With r2SCAN+D3(BJ), we obtain for C28H24N2O4S4 (P-1) (at 3 GPa) a V/N of 8.8 Å3/atom. Measurements on C28H24N2O4S4 (P-1) at ambient pressure find a volume of 10.78 Å³/atom (296 K, diffraction).

Calculations on Al3AgNi2Y3 (P-62m, #189) with SevenNet-0 (machine-learned potential) yield a G_Hill of 18.37 GPa, a Young's modulus (Voigt–Reuss–Hill average) of 51.28 GPa, a C11 of 106.6 GPa, a C12 of 63.70 GPa, a C13 of 76.87 GPa and a C33 of 88.23 GPa.

Calculations on ordered HfSn0.5Ge0.5O4 (I-4m2, #119) (+2.25% shear strain between [110] and [001]) with GGA-PBEsol (remark: doubtful) yield a harmonic mean of the directional hole effective masses of 1.611 m0.

Calculations on niobium monosulfide (P-6m2, #187) (+0.75% biaxial strain in the (0001) plane) with r2SCAN meta-GGA yield a lattice parameter a of 3.325 angstrom, a lattice constant c of 3.297 angstrom, a mass density of 6.572 g/cm³, an avg. NN distance r_NN of 2.531 angstrom, a smallest first-neighbour distance of niobium of 2.531 angstrom and a distance from Nb to its farthest first-shell neighbor of 2.531 angstrom. When unstrained NbS (P-6m2) is measured, a = 3.35, c = 3.2 Å (diffraction).

Calculations on Cd6S2Se3Te (Cm, #8) (+0.8% biaxial strain in the (001) plane) with r2SCAN meta-GGA yield a strain energy of 0.674 meV per atom and a direction-averaged in-plane stress σ_ip (positive for tension) of 0.468 GPa.

Calculations on Cu2NF (I41/amd, #141) with DFT-LDA (remark: doubtful: it includes the strain energy of another functional's geometry) yield a ΔE_f of -0.22 eV atom⁻¹.

With r2SCAN meta-GGA, we obtain for AlCdZnRh4Ti (P4mm, #99) (+2% uniaxial strain along [001]) a density of electronic states g(E) within roughly 0.4 eV on either side of the Fermi level of 0.279 states/eV per atom, a strain energy of 2.768 meV per atom and a uniaxial stress (tension positive) of 3.208 GPa.

Calculations on AlWV (P3m1, #156) with GGA-PBEsol yield a density of electronic states g(E) within roughly 0.2 eV on either side of the Fermi level of 0.474 states/eV per atom and an avg. Fermi velocity v_F of 3.847 10⁵ m/s.